ZrPtSe2Te2 in P3m1 (+1.5% [11-20] uniaxial strain) was studied in rVV10, where its volume per atom equals 26.7 A^3/atom.

Within PBEsol, MgO in F-43m is found to have a volume per atom of 12.0 A^3/atom. In experiments on MgO (Fm-3m), the volume is 9.34 Å³/atom (296 K, diffraction).

Within r²SCAN+SOC, Ti2Sn in P63/mmc (at a pressure of 12 GPa) is found to have a volume per atom of 16.7 A^3/atom. In the lab, Ti2Sn (P63/mmc) at ambient pressure shows a volume of 17.81 Å³/atom (diffraction).

Within PBEsol, Na2MgSiS4 in I-42m is found to have a volume per atom of 19.6 A^3/atom.

GaB4P4Sb in Imm2 was studied in PET-MAD-S 1.6 (machine-learned potential), where its volume per atom equals 14.3 A^3/atom.

B3 CaO was studied in mBEEF, where its volume per atom equals 18.4 A^3/atom. Experimentally, CaO (Fm-3m) has a volume of 13.97 Å³/atom (293 K, diffraction).

Within LDA, Rh2PtCuAl4 in C222 is found to have a volume per atom of 13.3 A^3/atom.

Within LDA, InGa2P2As in I-4m2 (at a pressure of 6 GPa) is found to have a volume per atom of 20.9 A^3/atom.